Computed values

With DFT (r2SCAN), we obtain for Hg4ZnSe5 [R3m] a V/N of 28.1 A^3/atom.
With r²SCANh, we obtain for rhombohedral Li2Ta4O11 [#167] a V/N of 11.9 A^3/atom.
Calculations on monoclinic Mn3Fe3(PO4)4 [#4] with DFT (r2SCAN) yield a TD-DFT optical penetration depth δ_p at λ = 30.4 nm of 19.0 nm, a TD-DFT optical penetration depth δ_p at λ = 58.4 nm of 7.1 nm, a 30.4 nm reflectivity calculated with time-dependent DFT of 0.84 % and a 58.4 nm reflectivity calculated with time-dependent DFT of 11.2 %.
Calculations on tetragonal Sr3SiO5 [#140] with DFT (r2SCAN) yield a calculated density of 4.83 g cm⁻³, an energy above the convex hull of competing phases of 11 meV atom⁻¹ and an E_coh per atom of 5.91 eV/atom.
With Ziman's formula (on r²SCAN's electron-phonon coupling, with PBEsol's spin-orbit correction), we obtain for orthorhombic PdSn4 [#68] a d ln ρ_e-ph/dT at T = 300 K (r2SCAN, SOC-corrected where applicable) of 0.342 % per K.
Calculations on a tetragonal Mn3FeAl4(110) slab [#123] with DFT (r2SCAN) yield a surface energy σ of 1.74 J/m².
Calculations on rhombohedral PbSb2Te4 [#166] with rev-vdW-DF2 yield a formation energy per atom of -0.19 eV/atom.
Calculations on orthorhombic Ba2YNi3O7 [#47] with DFT (r2SCAN) yield a largest atom-resolved magnetic moment of 1.31 μ_B, a magnetization of 0.02 T and an absolute value of the spin polarization at E_F of 26 %.
Calculations on a cubic BaLaRh4(331) slab [#216] with DFT (r2SCAN) yield a surface energy σ of 1.28 J/m².
Calculations on tetragonal BaHfN2 [#129] with PBEsol, with HSE06's band energies yield an electron mobility weighted by the density-of-states effective mass to the power 3/2 of 74 cm²/Vs and an electron mobility along the c axis of a tetragonal, trigonal or hexagonal crystal of 0.0 cm²/Vs.
Experimentally, Sr5Ta4O15 (P-3m1) has a band gap of 4.75 eV (powder). With hybrid DFT (HSE06), we obtain for Sr5Ta4O15 [P-3m1] a calculated VBM–CBM gap of 4.57 eV.
With DFT (r2SCAN), we obtain for B2 RuSi (element: Ru) a range of ⁹⁹Ru isomer shifts across sites of 0.00 mm/s and a nuclear quadrupole coupling of Ru-99 of 0.00 mm/s.